First-principles data

rocksalt SrS (#225), (110)-plane biaxial strain: +2.4%
functional: DFT (PBEsol)
calculated bandgap: 2.30 eV
lab value: unstrained SrS (Fm-3m): band gap 4.1 eV